MS2 predicts that YNbO4 (I41md, No. 109) has a theoretical lowest direct bandgap of 3.136 eV. Experiment gives YNbO4 (C2/c) a band gap of 4.1 eV (powder, absorption edge and luminescence excitation). GGA-PBEsol predicts that TiBiAl2O6 (P4/mmm, No. 123) has a heat of formation of -2.25 eV/atom. MACE-MPA-0 (machine-learned potential) gives Ti2IrPtSi4 (Pm, No. 6) a mean atomic volume of 14.3 Å³ per atom. DFT-LDA predicts that MgLi2 (Fd-3m, No. 227) (biaxially strained by -1% in the (001) plane) has a mean atomic volume of 18.2 Å³ per atom. GGA-PBEsol predicts that YSc3InN5 (I4mm) has a mean atomic volume of 12.2 Å³ per atom. PBEsol0 gives SiC2 (P-3m1) (+1% biaxial strain in the (0001) plane) a theoretical bandgap of 1.73 eV. SevenNet-0 (machine-learned potential) predicts that Bi2RuFeO6 (R3, No. 146) (remark: without LO-TO splitting) has a maximum zone-center phonon frequency (no LO-TO splitting) of 508 cm-1. LAK gives Be12Fe (I4/mmm, No. 139) a near-Fermi-level density of states (DOS, window half-width ≈ 0.4 eV) of 0.183 states/eV per atom.